Task: estimate the SevenNet-l3i5 (machine-learned potential) result for tetragonal V₅MnFe₄ in P4/mmm, No. 123.
Answer: C44 14.56 GPa, Poisson's ratio (Hill) 0.450, longitudinal acoustic velocity (polycrystalline average) 5.500 km/s, transverse acoustic velocity vT in polycrystalline form 1.665 km/s and elastic Debye temperature θD 246.6 K

Task: estimate the SevenNet-l3i5 (machine-learned potential) result for trigonal AcAgTeO₆ in P312, No. 149.
Answer: incompressibility 105 GPa

Task: estimate the DFT-PBEsol result for LiNaBi2Te4 in Imma (Imma order with 62% unlike pairs).
Answer: calculated energy band gap 0.0 eV

Q: What does DFT-PBEsol give for monoclinic BiNbO₄ in C2/c, No. 15 (+1.5% biaxial strain in the (010) plane, other dimensions held)?
A: The calculated direct gap Eg,dir is 2.701 eV.
When BiNbO4 (P-1) is measured, the optical gap is 3.36 eV (at an unstated temperature, by diffuse reflectance, on a polycrystal).